ScFe6Ge6 (P6/mmm), +1.5% shear strain between [1-100] and [11-20] | PBE | net magnetic moment μ 0.84 μB per atom
intermetallic Al2CoNi (P4/mmm) | rSCAN | net magnetic moment μ 0.17 μB per atom
SrCaCr2F10 (I4/mmm) | PBE+U | net magnetic moment μ 0.43 μB per atom
L10 FeNi, +2% (001) biaxial strain, out-of-plane dimension fixed | PBEsol | net magnetic moment μ 1.62 μB per atom; vs lab value: unstrained FeNi (alloy, Fm-3m): saturation moment per atom 1.64 μB (magnetic induction)